Computed values

VCr2Co5 [I4/mmm, No. 139] was studied in SOGGA11, where its density of states within about 0.4 eV of the Fermi level equals 1.303 states/eV per atom.

The point defect Rh_Ir (next to 6 Gd and 3 In) in GdIrIn [P31m, No. 157] (1 in 9) was studied in DFT-HSE06, where its density of states within about 0.4 eV of the Fermi level equals 0.520 states/eV per atom, its spin polarisation near the Fermi level equals 10.14 %, its net spin moment of the cell equals 64.71 μB and its largest spin moment on one atom equals 7.132 μB.

Within DFT-PBEsol, S substituting for C in tetragonal YC2 [I4/mmm] (6.25% S) is found to have a density of states within about 0.4 eV of the Fermi level of 0.240 states/eV per atom.

The point defect Rh_Co (site 3 of 3) in Co3PtAl4 [P4/mmm, No. 123] (1 in 12) was studied in SOGGA, where its density of states within about 0.4 eV of the Fermi level equals 0.470 states/eV per atom.

Within vdW-DF3-opt2, a neutral Bi vacancy (site 2 of 2) in Ca3BiO6 [R-3] (40-atom cell) is found to have a density of states within about 0.4 eV of the Fermi level of 0.220 states/eV per atom.

Within r²SCAN+SOC, Al4Ti3C6 [R-3m] is found to have a density of states within about 0.4 eV of the Fermi level of 0.154 states/eV per atom.

Pb2RuBiO6 [P2_1/c, No. 14] was studied in vdW-DF2 (remark: not the ground state), where its density of states within about 0.4 eV of the Fermi level equals 0.248 states/eV per atom, its spin polarisation near the Fermi level equals 16.84 % and its largest spin moment on one atom equals 1.855 μB.

The point defect Ti_V in Ca2VIr3 [P6_3/mmc, No. 194] (1 in 6) was studied in DFT-r2SCAN, where its density of states within about 0.4 eV of the Fermi level equals 0.681 states/eV per atom.

The point defect La_Ti in MoSi2-type Ti2Pd (25% La) was studied in DFT-HSE06, where its density of states within about 0.4 eV of the Fermi level equals 0.856 states/eV per atom.

The point defect Re_Ni in L10 NiFe (1 in 16) was studied in DFT-r2SCAN (remark: doubtful), where its density of states within about 0.4 eV of the Fermi level equals 0.657 states/eV per atom, its spin polarisation near the Fermi level equals -46.29 %, its net spin moment of the cell equals 53.56 μB and its largest spin moment on one atom equals 2.940 μB.

Within DFT-r2SCAN, the point defect Zn_Al in Ti4Al3 [Cmmm, No. 65] (1 in 12) is found to have a density of states within about 0.4 eV of the Fermi level of 0.648 states/eV per atom.

Pb substituting for Ga (next to 3 Cu and 3 Ni) in Zr2Ni3CuGa2 [P3m1] (1 in 8) was studied in DFT-PBEsol, where its density of states within about 0.4 eV of the Fermi level equals 0.585 states/eV per atom.

Within DFT-HSE06, the point defect Pd_Pt in L12 TiPt3 [Pm-3m, No. 221] (1 in 24) is found to have a density of states within about 0.4 eV of the Fermi level of 0.326 states/eV per atom.

The point defect Al_Ga in Ba2PtPdGa6 [R-3m, No. 166] (1 in 18) was studied in DFT-HSE06, where its density of states within about 0.4 eV of the Fermi level equals 0.208 states/eV per atom.

Within MVS, the point defect Sc_Y in Y2Cu6Al [P-3m1, No. 164] (1 in 6) is found to have a density of states within about 0.4 eV of the Fermi level of 0.461 states/eV per atom.

Within DFT-HSE06, Sc2AuGa3 [P3m1, No. 156] is found to have a density of states within about 0.4 eV of the Fermi level of 0.198 states/eV per atom.

Within DFT-PBEsol, the neutral point defect Rh_Pd in Sc4Rh2PdZn [R-3m, No. 166] (32-atom cell) is found to have a density of states within about 0.4 eV of the Fermi level of 0.583 states/eV per atom.

Within DFT-HSE06, the neutral point defect In_Co in LaCoIn5 [P4/mmm, No. 123] (28-atom cell) is found to have a density of states within about 0.4 eV of the Fermi level of 0.377 states/eV per atom.

Within DFT-PBEsol, MgAg2Zn [Fm-3m, No. 225] is found to have a density of states within about 0.4 eV of the Fermi level of 0.273 states/eV per atom.

Co2FeSi [Fm-3m, No. 225] was studied in N12, where its density of states within about 0.4 eV of the Fermi level equals 1.258 states/eV per atom and its largest spin moment on one atom equals 2.614 μB. In experiments on Co2FeSi (Fm-3m), the ordered moment is 2.6 μB (L2_1 full Heusler, for Fe, 300 K, XMCD at L2).

The point defect Ni_Cu (next to 3 Ag and 9 Cu) in Co2AgCu3 [P3m1, No. 156] (16.7% Ni) was studied in rev-vdW-DF2, where its density of states within about 0.4 eV of the Fermi level equals 0.714 states/eV per atom, its spin polarisation near the Fermi level equals -40.11 %, its net spin moment of the cell equals 6.476 μB and its largest spin moment on one atom equals 1.637 μB.

Zr2Ti3CrN6 [C2/m] was studied in DFT-r2SCAN, where its density of states within about 0.4 eV of the Fermi level equals 0.369 states/eV per atom, its spin polarisation near the Fermi level equals -9.52 % and its largest spin moment on one atom equals 2.428 μB.

Within DFT-HSE06, the point defect Sn_Al in La2PtAl3 [R-3m, No. 166] (1 in 12) is found to have a density of states within about 0.4 eV of the Fermi level of 0.472 states/eV per atom.

Within DFT-PBEsol, the point defect Sc_La in SrLaY2Co [P2/m, No. 10] (1 in 6) is found to have a density of states within about 0.4 eV of the Fermi level of 1.197 states/eV per atom.

Within N12, TaVPt6 [P4/mmm, No. 123] is found to have a density of states within about 0.4 eV of the Fermi level of 0.796 states/eV per atom, a spin polarisation near the Fermi level of 64.26 % and a largest spin moment on one atom of 1.784 μB.

Within r²SCAN+rVV10, the point defect Pt_Pd (site 1 of 3) in Sr2Pd4InAs3 [C222, No. 21] (1 in 12) is found to have a density of states within about 0.4 eV of the Fermi level of 0.509 states/eV per atom.

The neutral point defect Vac_La in La2Ir3NiP4 [P-4m2, No. 115] (40-atom cell) was studied in r²SCAN-L, where its density of states within about 0.4 eV of the Fermi level equals 0.531 states/eV per atom.

Pd substituting for Pt (site 1 of 3) in Yb3Pt4 [R-3] (1 in 16) was studied in DFT-PBEsol, where its density of states within about 0.4 eV of the Fermi level equals 6.574 states/eV per atom.

The neutral point defect N_i in Ba2Rh5Ge4 [Fmmm, No. 69] (33-atom cell) was studied in BEEF-vdW, where its density of states within about 0.4 eV of the Fermi level equals 0.398 states/eV per atom.

Within DFT-PBEsol, the neutral point defect Vac_Au (5-fold site) in La2AgAu3Sn4 [P-4m2, No. 115] (30-atom cell) is found to have a density of states within about 0.4 eV of the Fermi level of 0.423 states/eV per atom.

The point defect P_C (site 5 of 5) in Si6C5Ge [Pm, No. 6] (10% P) was studied in DFT-PBEsol, where its density of states within about 0.4 eV of the Fermi level equals 0.130 states/eV per atom.

Within DFT-PBEsol, the neutral point defect Zn_i in SrZn3Sb3 [R-3, No. 148] (28-atom cell) is found to have a density of states within about 0.4 eV of the Fermi level of 0.231 states/eV per atom.